Calculated properties

| formula | space group | system | method | remark | result | measured |
|---|---|---|---|---|---|---|
| Nb2Ir3 | Immm, orthorhombic | - | mBEEF | - | E_f -0.5 eV atom⁻¹ | - |
| Pb2HgZn3Te6 | P3m1 | - | DFT-PBEsol | - | calculated lowest direct bandgap 0.443 eV | - |
| HfTiW | Imma, orthorhombic | - | vdW-DF3-opt2 | doubtful: it includes the strain energy of another functional's geometry | E_f 0.0 eV atom⁻¹ | - |
| Hf2Mo2C3 | I4/mmm | - | DFT-PBEsol | - | E_f -0.5 eV atom⁻¹ | - |
| InAlTe2 | I4/mcm | - | DFT (r2SCAN) | - | lowest zone-center optical phonon frequency (negative if imaginary) 14.25 cm⁻¹ | - |
| Co2Si | Fm-3m, cubic | ε_biax = -2% in the (001) plane | OFR2 | - | cell volume per atom 12 Å³/atom | unstrained Co2Si (Pnma): volume = 10.89 Å³/atom (diffraction) |
| NaN3 | I4/mcm | - | r²SCAN+D3(BJ) | without LO-TO splitting | highest Γ-point phonon frequency 2133 cm⁻¹ | - |
| ScCuSSe | P3m1 | - | hybrid DFT (HSE06) | - | calculated band-gap energy 1.7 eV | - |
| NaIrSe2 | R3m, rhombohedral | - | PET-OMat-S (machine-learned potential) | - | bulk modulus B 55 GPa | - |
| VAu4 | I4/mmm, tetragonal | ε_biax = +1.5% in the (001) plane | MACE-MPA-0 (machine-learned potential) | - | cell volume per atom 17 Å³/atom | - |
| YCuAg | Cmcm | - | hybrid DFT (HSE06) | - | density of states within about 0.2 eV of the Fermi energy 0.548 states/eV per atom | - |
| B3 BeS | - | - | hybrid DFT (HSE06) | - | calculated band-gap energy 4.1 eV | band gap = 5.5 eV |
| PbSiC | P-3m1, trigonal | - | DFT-PBEsol | - | density of states within about 0.2 eV of the Fermi energy 0.341 states/eV per atom | - |
| MgYAu2Cd2 | P-3m1, trigonal | ε_biax = +1% in the (0001) plane | DFT (r2SCAN) | without LO-TO splitting | highest Γ-point phonon frequency 232 cm⁻¹ | - |
| SnSi6C | P3m1 | at 15 GPa | DFT (r2SCAN) | - | density of states within about 0.2 eV of the Fermi energy 0.177 states/eV per atom | - |
| Mg2Al2S2Se3 | P-3m1 | -4.5% uniaxial strain along [1-100] | DFT (LDA) | - | calculated band-gap energy 1.0 eV | - |
| trirutile ZnTa2O6 | - | uniaxial strain ∥ [001]: +3% | r²SCAN+D3(BJ) | - | average electronic part of the relative permittivity 5.157; zero-frequency electronic refractive index (directional average) 2.271; linear birefringence (e-ray index minus o-ray index) 0.092 | - |
| K4Na2AsSb | P-6m2, hexagonal | - | GAM | without LO-TO splitting | highest Γ-point phonon frequency 143 cm⁻¹ | - |
| NiZrO3 | R-3 | +1.5% biaxial strain in the (10-10) plane | hybrid DFT (HSE06) | - | total magnetic moment per atom 0.4 μB per atom | - |
| MgZr3As | Pm-3m, cubic | - | DFT (r2SCAN) | - | E_f -0.1 eV atom⁻¹ | - |
| ordered Sr0.5Ca0.5N2 | C2, monoclinic | uniaxial strain ∥ [010]: +2% | HSE03 | - | lowest zone-center optical phonon frequency (negative if imaginary) 130.7 cm⁻¹ | - |
| PbTe | Pnma, orthorhombic | lattice parameters set to TiTe values | DFT (r2SCAN) | - | density of states within about 0.4 eV of the Fermi energy 0.324 states/eV per atom; highest Γ-point phonon frequency of the simulation cell 220.4 cm⁻¹ | - |
| MgRh2NiC | P4/mmm, tetragonal | - | MS1 | - | cell volume per atom 12 Å³/atom | - |
| InAl5As3Bi3 | P3m1, trigonal | - | vdW-DF-cx | - | cell volume per atom 28 Å³/atom | - |
| AlVO4 | Cmcm, orthorhombic | - | DFT-PBEsol | without LO-TO splitting | highest Γ-point phonon frequency 973 cm⁻¹ | - |
| MgCd4S2Se3 | Imm2, orthorhombic | ε_biax = +1.5% in the (001) plane | r²SCAN0 | doubtful: the k-mesh, or the interpolation on it, may be too coarse | calculated band-gap energy 2.9 eV | - |
| ScAl5N6 | P-4m2 | -0.8% biaxial strain in the (110) plane | DFT-PBEsol | - | lowest zone-center optical phonon frequency (negative if imaginary) 121.4 cm⁻¹; direction-averaged lattice contribution to the thermal conductivity at room temperature 104.5 W m⁻¹ K⁻¹; lattice thermal conductivity perpendicular to the c axis at room temperature 133.9 W m⁻¹ K⁻¹; c-axis κ_lat at room temperature 45.71 W m⁻¹ K⁻¹; orientation-averaged phonon thermal conductivity at room temperature for isotopically pure material 104.6 W m⁻¹ K⁻¹ | - |
| TaRhGe | F-43m | - | DFT (LDA) | - | bulk modulus B 211 GPa | - |
| LuSbO4 | P2/c, monoclinic | lattice parameters set to LuBiO4 values | MACE-MPA-0 (machine-learned potential) | doubtful: this method may have relaxed the cell to another structure than the given one | lowest zone-center optical phonon frequency (negative if imaginary) 77.37 cm⁻¹ | - |
| ZrVRu2 | P4/mmm, tetragonal | - | DFT-PBEsol | - | lowest zone-center optical phonon frequency (negative if imaginary) 125.6 cm⁻¹ | - |
| Ni4SnSiO8 | F-43m, cubic | P = 8 GPa | vdW-DF | - | total magnetic moment per atom 0.6 μB per atom | - |
| ZnGa2GeN4 | Pmm2, orthorhombic | - | DFT (LDA) | - | calculated lowest direct bandgap 0.694 eV | ZnGa2GeN4 (alloy, P63mc): band gap = 3.02 eV |